MACE-MPA-0 (machine-learned potential) gives Hf3Si3N8 [R3, No. 146] a C44 of 73.23 GPa, a Poisson's ratio (Voigt–Reuss–Hill average) of 0.294, a longitudinal wave speed c_L in a polycrystal of 5.877 km s⁻¹, a polycrystalline transverse sound velocity of 3.172 km s⁻¹ and a θ_D^el of 465.7 K.

PBEsol gives rock-salt ZrN [Fm-3m] a C44 of 124.8 GPa. As measured, it has a C44 of 138 GPa (295 K, neutron scattering).

SevenNet-l3i5 (machine-learned potential) predicts that Co4Rh3Al7 [P3m1, No. 156] has a C44 of 47.29 GPa, a Poisson's ratio (Voigt–Reuss–Hill average) of 0.359, a longitudinal wave speed c_L in a polycrystal of 5.760 km s⁻¹, a polycrystalline transverse sound velocity of 2.702 km s⁻¹ and a θ_D^el of 376.7 K.

MACE-MPA-0 (machine-learned potential) gives Co3Ag2Cu [P3m1, No. 156] a C44 of 33.44 GPa, a Poisson's ratio (Voigt–Reuss–Hill average) of 0.333, a longitudinal wave speed c_L in a polycrystal of 4.557 km s⁻¹, a polycrystalline transverse sound velocity of 2.282 km s⁻¹ and a θ_D^el of 318.5 K.

MACE-MPA-0 (machine-learned potential) predicts that CsBiO2 [R-3m] has a C44 of 23.34 GPa, a Poisson's ratio (Voigt–Reuss–Hill average) of 0.279, a longitudinal wave speed c_L in a polycrystal of 3.667 km s⁻¹, a polycrystalline transverse sound velocity of 2.029 km s⁻¹ and a θ_D^el of 245.3 K.

PET-MAD-S 1.6 (machine-learned potential) predicts that In2AlAs3 [I-4m2, No. 119] has a C44 of 40.48 GPa, a Poisson's ratio (Voigt–Reuss–Hill average) of 0.288, an empirically estimated Vickers hardness of 4.523 GPa, a longitudinal wave speed c_L in a polycrystal of 4.469 km s⁻¹, a polycrystalline transverse sound velocity of 2.438 km s⁻¹ and a θ_D^el of 271.8 K.

SevenNet-l3i5 (machine-learned potential) predicts that RbAlSiO4 [P6_3, No. 173] has a C44 of 33.99 GPa, a Poisson's ratio (Voigt–Reuss–Hill average) of 0.237, a longitudinal wave speed c_L in a polycrystal of 6.074 km s⁻¹, a polycrystalline transverse sound velocity of 3.566 km s⁻¹ and a θ_D^el of 470.3 K.

PET-OMat-S+D3(BJ) (machine-learned potential) gives ScBiSe2Te [R3m, No. 160] a C44 of 31.00 GPa and a Poisson's ratio (Voigt–Reuss–Hill average) of 0.256.

PET-OMAD-S (machine-learned potential) gives ordered In0.5Sc0.5N [P-4m2, No. 115] a C44 of 55.08 GPa.

PET-MAD-S 1.6 (machine-learned potential) gives Hf2Zr2C3P [R-3m, No. 166] a C44 of 153.9 GPa, a Poisson's ratio (Voigt–Reuss–Hill average) of 0.210, a longitudinal wave speed c_L in a polycrystal of 6.460 km s⁻¹, a polycrystalline transverse sound velocity of 3.913 km s⁻¹ and a θ_D^el of 532.9 K.

MACE-MPA-0 (machine-learned potential) gives CuZn2O3 [P63mc] a C44 of 23.36 GPa, a Poisson's ratio (Voigt–Reuss–Hill average) of 0.396, a longitudinal wave speed c_L in a polycrystal of 5.470 km s⁻¹, a polycrystalline transverse sound velocity of 2.269 km s⁻¹ and a θ_D^el of 331.8 K.

PET-OMAD-S+D3(BJ) (machine-learned potential) gives BiInSe2Te [R3m, No. 160] a C44 of 27.13 GPa and a Poisson's ratio (Voigt–Reuss–Hill average) of 0.279.

PBEsol gives RbTlTe2 [P63/mmc] a C44 of 9.05 GPa.

MACE-MPA-0 (machine-learned potential) gives MoPd2NiGe2 [P-4m2] a C44 of 20.41 GPa and a Poisson's ratio (Voigt–Reuss–Hill average) of 0.416.

PBE gives LiBiO3 [R-3, No. 148] a C44 of 1.16 GPa, a VRH shear modulus G of 21.72 GPa, a VRH Young's modulus of 57.79 GPa, a Poisson's ratio (Voigt–Reuss–Hill average) of 0.331, a longitudinal wave speed c_L in a polycrystal of 3.611 km s⁻¹ and a polycrystalline transverse sound velocity of 1.816 km s⁻¹.

MACE-MPA-0+D3(BJ) (machine-learned potential) predicts that BiAsTe2 [P3m1, No. 156] has a C44 of 19.53 GPa, a Poisson's ratio (Voigt–Reuss–Hill average) of 0.345, a longitudinal wave speed c_L in a polycrystal of 3.003 km s⁻¹, a polycrystalline transverse sound velocity of 1.459 km s⁻¹ and a θ_D^el of 157.6 K.

SevenNet-l3i5 (machine-learned potential) gives ordered MgZr0.5Hf0.5O3 [P4/mmm, No. 123] a C44 of 40.23 GPa, a Poisson's ratio (Voigt–Reuss–Hill average) of 0.320, a longitudinal wave speed c_L in a polycrystal of 7.063 km s⁻¹, a polycrystalline transverse sound velocity of 3.632 km s⁻¹ and a θ_D^el of 504.8 K.

MACE-MPA-0 (machine-learned potential) predicts that TiFePt3Ni3 [P-4m2, No. 115] has a C44 of 118.8 GPa, a Poisson's ratio (Voigt–Reuss–Hill average) of 0.307, a longitudinal wave speed c_L in a polycrystal of 5.138 km s⁻¹, a polycrystalline transverse sound velocity of 2.710 km s⁻¹ and a θ_D^el of 379.3 K.

r2SCAN predicts that NbCd3 [Pm-3m, No. 221] has a C44 of 67.13 GPa, a Poisson's ratio (Voigt–Reuss–Hill average) of 0.288, a longitudinal wave speed c_L in a polycrystal of 4.402 km s⁻¹, a polycrystalline transverse sound velocity of 2.402 km s⁻¹ and a θ_D^el of 295.8 K.

LDA gives SnSi5 [P3m1] a C44 of 49.39 GPa, a Poisson's ratio (Voigt–Reuss–Hill average) of 0.235, an empirically estimated Vickers hardness of 8.119 GPa, a longitudinal wave speed c_L in a polycrystal of 6.827 km s⁻¹, a polycrystalline transverse sound velocity of 4.019 km s⁻¹ and a θ_D^el of 476.6 K.

PBEsol predicts that ordered Sc0.5Ga0.5N [P4/mmm, No. 123] has a C44 of 155.4 GPa.

PET-MAD-S 1.6+D3(BJ) (machine-learned potential) predicts that BiSbSTe2 [R3m] has a C44 of 20.84 GPa and a Poisson's ratio (Voigt–Reuss–Hill average) of 0.264.

AM05 gives wurtzite GaSb [P6_3mc, No. 186] a C44 of 25.34 GPa, a Poisson's ratio (Voigt–Reuss–Hill average) of 0.243, an empirically estimated Vickers hardness of 4.662 GPa, a longitudinal wave speed c_L in a polycrystal of 4.090 km s⁻¹, a polycrystalline transverse sound velocity of 2.384 km s⁻¹ and a θ_D^el of 255.5 K. As measured, GaSb (F-43m) has a longitudinal speed of sound of 4.26 km/s (298 K), a transverse speed of sound of 2.52 km/s and a Debye temperature of 269 K (from the low-temperature elastic constants, on a single crystal). As measured, GaSb (sphalerite, F-43m) has a Knoop hardness of 4.48 GPa (varies by 0.27 GPa with indenter orientation). As measured, GaSb (zincblende, F-43m) has a Poisson's ratio of 0.31.

LDA gives rocksalt SnSb [Fm-3m, No. 225] a C44 of 17.82 GPa.

PET-OMat-S (machine-learned potential) gives Hg2Be5S6Te [R3m, No. 160] a C44 of 28.26 GPa, a Poisson's ratio (Voigt–Reuss–Hill average) of 0.289, a longitudinal wave speed c_L in a polycrystal of 4.764 km s⁻¹, a polycrystalline transverse sound velocity of 2.596 km s⁻¹ and a θ_D^el of 324.4 K.

PET-OMat-S (machine-learned potential) predicts that ZrRuSiN [R3m, No. 160] (remark: doubtful: it relaxed to a cell whose proportions differ from the given one's by over 8%) has a C44 of 41.08 GPa, a Poisson's ratio (Voigt–Reuss–Hill average) of 0.425, a longitudinal wave speed c_L in a polycrystal of 4.783 km s⁻¹, a polycrystalline transverse sound velocity of 1.730 km s⁻¹ and a θ_D^el of 238.4 K.

PET-OMat-S (machine-learned potential) predicts that Na2NiCoAs2 [P-4m2, No. 115] has a C44 of 21.30 GPa.

PET-MAD-S 1.6 (machine-learned potential) predicts that K4CdAs2 [R-3m, No. 166] has a C44 of 3.16 GPa, a Poisson's ratio (Voigt–Reuss–Hill average) of 0.322, a longitudinal wave speed c_L in a polycrystal of 3.132 km s⁻¹, a polycrystalline transverse sound velocity of 1.606 km s⁻¹ and a θ_D^el of 158.7 K.

SevenNet-l3i5 (machine-learned potential) predicts that ordered MgSn0.5Ge0.5O3 [R3, No. 146] has a C44 of 66.72 GPa, a Poisson's ratio (Voigt–Reuss–Hill average) of 0.276, a longitudinal wave speed c_L in a polycrystal of 7.063 km s⁻¹, a polycrystalline transverse sound velocity of 3.929 km s⁻¹ and a θ_D^el of 587.4 K.

PET-OMat-S (machine-learned potential) predicts that RuPtNiSi6 [P3m1, No. 156] has a C44 of 32.99 GPa.

CHGNet 0.3.0 (machine-learned potential) predicts that hexagonal-diamond Ge [P6_3/mmc, No. 194] has a C44 of 5.76 GPa, a Poisson's ratio (Voigt–Reuss–Hill average) of 0.473, an empirically estimated Vickers hardness of 0.434 GPa, a longitudinal wave speed c_L in a polycrystal of 3.317 km s⁻¹, a polycrystalline transverse sound velocity of 0.754 km s⁻¹ and a θ_D^el of 89.09 K. When Ge (Fd-3m) is measured, the Poisson's ratio is 0.28, the longitudinal speed of sound is 5400 m/s, or 5.4 km/s (low frequency) and the Debye temperature is 362 K. When Ge (cubic, Fd-3m) is measured, the transverse speed of sound is 3.2 km/s. When Ge (diamond, Fd-3m) is measured, the Knoop hardness is 800 kgf/mm² (298 K).

PBEsol gives beta-Sn3N4 [P6_3/m, No. 176] a C44 of 33.74 GPa.